First-principles data

Calculations on tetragonal CoKO2 (P4/nmm) with derived from a Pourbaix diagram (r²SCAN+U, with tabulated energies of ions and oxides) yield a largest driving force per Co atom to decompose in water at pH 0 from 1.23 to 1.8 V of 2.54 eV.